- neodymium zirconium oxide (Fd-3m, cubic): r2SCAN, at 300 K with vibrations volume at 300 K with vibrations by r2SCAN 14.14 Å³ per atom; vs experiment: volume = 13.86 Å³/atom (diffraction)
- ZrInSn (Cmcm, orthorhombic): r2SCAN, at 300 K with vibrations volume at 300 K with vibrations by r2SCAN 22.99 Å³ per atom
- V3B2 (P4/mbm, tetragonal): r2SCAN, at 300 K with vibrations volume at 300 K with vibrations by r2SCAN 9.86 Å³ per atom; vs experiment: volume = 10.02 Å³/atom (diffraction)
- Sc3Se4 (C2/m, monoclinic): r2SCAN, at 300 K with vibrations volume at 300 K with vibrations by r2SCAN 23.24 Å³ per atom
- monticellite (calcium magnesium orthosilicate): r2SCAN, at 300 K with vibrations volume at 300 K with vibrations by r2SCAN 12.31 Å³ per atom; vs experiment: volume = 12.20 Å³/atom (diffraction)
- LaB2C (R-3m, rhombohedral): r2SCAN, at 300 K with vibrations volume at 300 K with vibrations by r2SCAN 13.12 Å³ per atom
- ZrNiSi2 (Cmcm, orthorhombic): r2SCAN, at 300 K with vibrations volume at 300 K with vibrations by r2SCAN 14.67 Å³ per atom
- Ba3ZnNb2O9 (P-3m1): r2SCAN, at 300 K with vibrations volume at 300 K with vibrations by r2SCAN 13.93 Å³ per atom
- Y3Ni6Ge2 (Im-3m, cubic): r2SCAN, at 300 K with vibrations volume at 300 K with vibrations by r2SCAN 15.75 Å³ per atom
- NiGaSn (F-43m): r2SCAN, at 300 K with vibrations volume at 300 K with vibrations by r2SCAN 17.45 Å³ per atom
- alpha-thorium: r2SCAN, at 300 K with vibrations volume at 300 K with vibrations by r2SCAN 32.36 Å³ per atom; vs experiment: volume = 32.86 Å³/atom (diffraction)
- FeGaTeO6 (P-31c, trigonal): r2SCAN, at 300 K with vibrations volume at 300 K with vibrations by r2SCAN 10.68 Å³ per atom